Calculated properties

## Mn3Sn [Cmcm]
r²SCAN results
remark: the magnetic order is undecided
largest atomic magnetic moment: 3.85 μB
magnetisation μ0M: 0.00 T
absolute DOS spin polarization at EF: 0.00 %
FM stabilisation energy against the most favourable competing order: -30.7 meV per magnetic atom
observed: Mn3Sn (hexagonal, AB-stacked breathing kagome, P63/mmc): ordered moment 3 μB (for Mn, neutron diffraction)

## Ti2SiC3 [R3m]
r²SCAN results
remark: the magnetic order is undecided
largest atomic magnetic moment: 0.18 μB
magnetisation μ0M: 0.04 T
absolute DOS spin polarization at EF: 4 %
FM stabilisation energy against the most favourable competing order: 0.0 meV per magnetic atom

## MnCrVO6 [P21]
r2SCAN+U results
largest atomic magnetic moment: 2.53 μB
magnetisation μ0M: 0.00 T
FM stabilisation energy against the most favourable competing order: -16 meV per magnetic atom

## LuMo2O6 [Pna21]
r2SCAN+U results
largest atomic magnetic moment: 1.07 μB
magnetisation μ0M: 0.33 T
FM stabilisation energy against the most favourable competing order: 3 meV per magnetic atom

## Mg3TiO4 [Pm-3m]
r²SCAN results
largest atomic magnetic moment: 1.19 μB
magnetisation μ0M: 0.00 T
absolute DOS spin polarization at EF: 0.00 %
FM stabilisation energy against the most favourable competing order: -48 meV per magnetic atom

## ScTiH4 [P4/mmm]
r2SCAN+rVV10 results
largest atomic magnetic moment: 0.54 μB
magnetisation μ0M: 0.00 T
absolute DOS spin polarization at EF: 0.00 %
FM stabilisation energy against the most favourable competing order: -53 meV per magnetic atom

## Ba2CrO4 [Pnma]
r2SCAN+U results
remark: the magnetic order is undecided
largest atomic magnetic moment: 1.48 μB
magnetisation μ0M: 0.10 T
FM stabilisation energy against the most favourable competing order: 0.0 meV per magnetic atom

## ScTi(BO3)2 [P21/c]
HSE06 results
remark: the magnetic order is undecided
largest atomic magnetic moment: 0.74 μB
magnetisation μ0M: 0.12 T
FM stabilisation energy against the most favourable competing order: 0.0 meV per magnetic atom

## NbC6 [R-3m]
r²SCAN results
largest atomic magnetic moment: 0.65 μB
magnetisation μ0M: 0.00 T
absolute DOS spin polarization at EF: 0.00 %
FM stabilisation energy against the most favourable competing order: -7 meV per magnetic atom

## Ni6O7 [P-1]
r2SCAN+U results
largest atomic magnetic moment: 1.66 μB
magnetisation μ0M: 0.00 T
FM stabilisation energy against the most favourable competing order: -53 meV per magnetic atom

## GaV3O6F2 [Pmm2]
r2SCAN+U results
remark: the magnetic order is undecided
largest atomic magnetic moment: 1.43 μB
magnetisation μ0M: 0.38 T
FM stabilisation energy against the most favourable competing order: 1 meV per magnetic atom

## Co3Mn7O11 [P21]
r2SCAN+U results
largest atomic magnetic moment: 4.01 μB
magnetisation μ0M: 0.00 T
FM stabilisation energy against the most favourable competing order: -106 meV per magnetic atom

## Magnéli phase Ti5O9
r2SCAN+U results
largest atomic magnetic moment: 0.61 μB
magnetisation μ0M: 0.00 T
FM stabilisation energy against the most favourable competing order: -3 meV per magnetic atom

## Ba2Cu3O5 [Cmmm]
r2SCAN+U results
largest atomic magnetic moment: 0.57 μB
magnetisation μ0M: 0.00 T
FM stabilisation energy against the most favourable competing order: -162 meV per magnetic atom

## GdAu3O6 [C2/c]
r²SCAN results
remark: the magnetic order is undecided
largest atomic magnetic moment: 6.88 μB
magnetisation μ0M: 0.00 T
FM stabilisation energy against the most favourable competing order: 0.0 meV per magnetic atom

## Co3Te4 [Fd-3m]
r²SCAN results
remark: the magnetic order is undecided
largest atomic magnetic moment: 1.84 μB
magnetisation μ0M: 0.00 T
absolute DOS spin polarization at EF: 0.00 %